Calculated properties

## cubic BAs (F-43m)
HSE06 hybrid DFT results
bulk modulus B0: 146 GPa
experiment: bulk modulus 148 GPa (zinc blende)

## rutile MgF₂
rVV10 results
bulk modulus B0: 99 GPa
experiment: bulk modulus 102 GPa (298 K)

## C15 CeAl₂
revPBE+D3 results
bulk modulus B0: 80 GPa
experiment: bulk modulus 63 GPa (C15 Laves, powder, 298 K, methanol-ethanol medium, high-pressure XRD)

## diamond (C)
PET-OMat, Reuss's bound at 300 K, on a structure that the potential relaxed and DFT didn't results
bulk modulus B0: 411 GPa
experiment: bulk modulus 440 GPa (diamond)